a (11-20)-oriented NiAs-type chromium monoantimonide surface (thickness t = 7.9 Å) was studied in DFT-PBEsol, where its mean distance to the nearest neighbour equals 2.651 Å, its distance between the film's outermost nuclei equals 6.109 Å and its shortest distance between two atoms equals 2.647 Å.
Within WC, a (100) film of indium monobismuthide (approximately 12 Å thick, with As on the outermost Bi sites) is found to have a computed band gap of 0.0 eV.
a (11-20)-oriented ordered Sc0.5Ga0.5N surface (P3m1, no. 156) (thickness t = 5.0 Å) was studied in DFT-HSE06, where its ionization energy equals 5.0 eV.
ordered Al0.25In0.75P (P-43m, no. 215) was studied in DFT-r2SCAN (remark: doubtful: it includes the strain energy of another functional's geometry), where its energy of mixing from AlP and InP in the F-43m structure equals 9.034 meV/atom.
Within DFT-PBEsol, Te-site Br (BrTe) in a sheet of HfSeTe (1 of 12 replaced) (remark: doubtful) is found to have a substitution energy of -0.9 eV.
Within RPBE, a (010)-oriented Hg2ZnSTe2 surface (Imm2, no. 44) (thickness t = 8.8 Å) is found to have an ionization energy of 4.7 eV.
A (0001) film of ReFe3 (~10 Å thick ({0001} of the parent hexagonal lattice), outermost Fe replaced by Ru) was studied in DFT-PBE (remark: doubtful), where its work function equals 5.2 eV.
Within MACE-MPA-0 (machine-learned potential), Li2SnGeN2O2 (Pc) is found to have a volume of 12 Å³/atom.
Within DFT-PBEsol, a sheet of Bi2GaSbS6 (remark: doubtful: the cell and its end members may not have kept one structure) is found to have an energy of mixing from BiSbS3 and BiGaS3 as such sheets of 20.15 meV/atom.
Within DFT-HSE06, a (100)-oriented GeSc2Te4 surface (I-4m2, no. 119) (thickness t = 8.9 Å) is found to have a computed smallest direct gap of 1.172 eV.
Al-site Ge (GeAl) in C15 CaAl2 (1 of 16 replaced) was studied in DFT (LDA) (remark: doubtful: it includes the strain energy of another functional's geometry), where its substitution energy equals -0.3 eV.
In the lab, Al2O3 (phase not stated) shows a band gap of 9.0 eV. Within WC, aluminium oxide (R-3, no. 148) is found to have a computed widest gap near the Fermi level of 5.550 eV and a computed gap between filled and empty levels of 5.550 eV.
Within DFT (LDA), the (111) surface of cubic BaF2 (Fm-3m) (14.5 Å film) is found to have an ionization energy of 7.6 eV.
ordered Al0.75Ga0.25H3 (R-3m, no. 166) was studied in DFT-r2SCAN, where its energy of mixing from AlH3 and GaH3 in the Fd-3m structure equals 9.127 meV/atom.
Within rev-vdW-DF2, a sheet of chromium silicon tritelluride (R-3, no. 148) (2 layers thick) is found to have a largest spin moment on one atom of 3.024 μB.
Within DFT-PBE, TiRuNiAl (P4mm, no. 99) is found to have a volume of 14 Å³/atom.
Within PBE+D3(BJ), ordered K4Sb2.5P0.5 (Cm, no. 8) is found to have a formation energy of -0.4 eV/atom.
a (11-20)-oriented ordered Cd0.5Zn0.5S surface (P3m1, no. 156) (thickness t = 7.9 Å) was studied in PET-MAD-S 1.6+D3(BJ) (machine-learned potential), where its surface energy equals 0.5 J/m2.
Within r2SCAN+D3(BJ), NbMo3S4Se4 (Pm) is found to have a density of states within about 0.4 eV of the Fermi level of 0.290 states/eV per atom.
The (10-10) surface of AuCu3Sn4 (P-3m1) (3.6 Å film) was studied in DFT-PBEsol, where its work function equals 4.4 eV.
Measurements on Ta2O5 (phase not stated) find an electron affinity of 3.3 eV. Within DFT-PBEsol, a (010)-oriented tantalum(V) oxide surface (Pmmn, no. 59) (thickness t = 6.5 Å) is found to have an electron affinity of 3.8 eV.
The (10-10) surface of wurtzite SiGe (P63mc) (13.6 Å film, hydrogen-capped) was studied in DFT (LDA), where its electron affinity equals 3.7 eV.
Experimentally, SrCaSi (Pnma) has a volume of 30.63 Å³/atom (diffraction). SrCaSi (Pnma) was studied in MACE-MPA-0 (machine-learned potential), where its volume equals 30 Å³/atom.
Sb substituting for Sn (site 1 of 3) in SnSiC2 (P3m1) (1 in 9) was studied in mBJ (remark: doubtful), where its net spin moment of the cell equals 0.125 μB and its largest spin moment on one atom equals 0.010 μB.